Q: What does TASK give for layered lithium cobalt oxide?
A: The theoretical smallest direct gap is 1.871 eV.

Task: estimate the optB88-vdW result for trigonal MoSSe [P-3m1].
Answer: theoretical smallest direct gap 1.462 eV

Task: estimate the DFT-r2SCAN result for B3 ZnO.
Answer: theoretical smallest direct gap 1.119 eV
Measurements on ZnO (F-43m) find a band gap of 3.27 eV (zinc blende).

Q: What does mBJ give for monoclinic RbTaO<sub>3</sub> [C2/m]?
A: The theoretical smallest direct gap is 4.978 eV.

Q: What does PBEsol0 give for w-BN [P6<sub>3</sub>mc]?
A: The theoretical smallest direct gap is 10.57 eV.
Experiment gives BN (hexagonal (layered), P63/mmc) a smallest direct gap of 6.42 eV (film, 300 K, photocurrent excitation spectroscopy).

Q: What does DFT-PBE give for LiInO2 [R-3m] (+0.75% uniaxial strain along [0001])?
A: The theoretical smallest direct gap is 2.555 eV.

Task: estimate the HSEsol result for SnSi4C5 [I-4m2] (at 5 GPa).
Answer: theoretical smallest direct gap 2.000 eV

Q: What does rSCAN give for orthorhombic CSi<sub>2</sub>O<sub>6</sub> [C222]?
A: The theoretical smallest direct gap is 6.812 eV.

Q: What does GW (G0W0 from PBE) give for rhombohedral AsBrMg2 [R3m]?
A: The theoretical smallest direct gap is 0.988 eV.

Task: estimate the HSE06@PBE result for Sb2STe2 [R3m] (-0.5% biaxial strain in the (0001) plane).
Answer: theoretical smallest direct gap 0.690 eV

Q: What does HSE06@PBE give for tetragonal SnS<sub>2</sub> [I-42d]?
A: The theoretical smallest direct gap is 2.841 eV.
Experimentally, SnS2 (P-3m1) has a smallest direct gap of 2.88 eV (optical measurement).

Q: What does DFT (LDA) give for trigonal ordered WSe<sub>0.25</sub>Te<sub>1.75</sub> [P3m1]?
A: The theoretical smallest direct gap is 0.633 eV.

Task: estimate the DFT-r2SCAN result for rhombohedral InGaO<sub>3</sub> [R3c] (-1.6% biaxial strain in the (11-20) plane).
Answer: theoretical smallest direct gap 2.558 eV
As measured, unstrained InGaO3 (β-Ga2O3 type, C2/m) has a band gap of 3.3 eV (approximate).

Q: What does DFT-r2SCAN give for tetragonal Al<sub>2</sub>BiAs [P-4m2] (on the lattice of Al2SbAs)?
A: The theoretical smallest direct gap is 0.661 eV.

Q: What does HSE06@PBE give for rhombohedral KLiTa<sub>2</sub>O<sub>6</sub> [R3] (+1% uniaxial strain along [0001])?
A: The theoretical smallest direct gap is 4.662 eV.

Q: What does PBE0@PBE give for MgZnHgTe3 [Imm2] (+2% biaxial strain in the (001) plane, other dimensions held)?
A: The theoretical smallest direct gap is 1.960 eV.

Q: What does HSEsol give for monoclinic H<sub>4</sub>MgO<sub>2</sub>Cl<sub>2</sub> [C2/m]?
A: The theoretical smallest direct gap is 6.788 eV.

Q: What does DFT (LDA) give for monoclinic Al<sub>2</sub>InN<sub>3</sub> [C2/m]?
A: The theoretical smallest direct gap is 2.590 eV.

Task: estimate the DFT-PBEsol result for half-Heusler HfNiSi (-3% biaxial strain in the (001) plane).
Answer: theoretical smallest direct gap 0.869 eV

Task: estimate the DFT (LDA) result for Tl2SnF6 [P-3m1].
Answer: theoretical smallest direct gap 3.956 eV

Task: estimate the HSEsol result for hexagonal ScPbPBr<sub>2</sub> [P-6m2] (at 3 GPa).
Answer: theoretical smallest direct gap 1.372 eV

Q: What does PBE0 give for zinc-blende AlP [F-43m]?
A: The theoretical smallest direct gap is 4.803 eV.
Experiment gives it a smallest direct gap of 3.6 eV (298 K).

Q: What does HSE06@PBE give for 4H-SiC (+3% biaxial strain in the (0001) plane)?
A: The theoretical smallest direct gap is 4.236 eV.
As measured, unstrained SiC (cubic, F-43m) has a smallest direct gap of 6.0 eV (300 K).

Q: What does DFT-HSE06 give for trigonal NaInBr<sub>4</sub> [P3m1] (-1.5% uniaxial strain along [11-20], other dimensions held)?
A: The theoretical smallest direct gap is 0.512 eV.

Q: What does DFT-r2SCAN give for B1 YN (-4.5% uniaxial strain along [110], other dimensions held)?
A: The theoretical smallest direct gap is 0.648 eV.
When unstrained YN (Fm-3m) is measured, the smallest direct gap is 1.45 eV (powder, optical absorption edge).

Q: What does LDA+U give for rutile (TiO<sub>2</sub>) (+2.4% biaxial strain in the (100) plane)?
A: The theoretical smallest direct gap is 2.084 eV.
Measurements on unstrained TiO2 (rutile, P42/mnm) find a smallest direct gap of 3.2 eV.

Q: What does SCAN give for monoclinic AsAl<sub>2</sub>BN<sub>4</sub> [Cm] (at 6 GPa)?
A: The theoretical smallest direct gap is 2.053 eV.

Task: estimate the HSE06@PBE result for tetragonal PbZnSnSe<sub>4</sub> [I-4] (+1% uniaxial strain along [001]).
Answer: theoretical smallest direct gap 1.818 eV

Q: What does PBE0@PBE give for W3MoSe7Te [P3m1] (+3% uniaxial strain along [1-100], other dimensions held)?
A: The theoretical smallest direct gap is 2.113 eV.

Task: estimate the HSE06@PBE result for α-Ga2O3 [R-3c] (+2.4% uniaxial strain along [0001], other dimensions held).
Answer: theoretical smallest direct gap 3.829 eV
In experiments on unstrained Ga2O3 (α (corundum), R-3c), the smallest direct gap is 5.3 eV.

Q: What does PBE0@PBE give for rhombohedral PbSnI<sub>6</sub> [R3]?
A: The theoretical smallest direct gap is 2.132 eV.

Task: estimate the DFT-HSE06 result for rhombohedral SnZnTeSe [R3m].
Answer: theoretical smallest direct gap 0.623 eV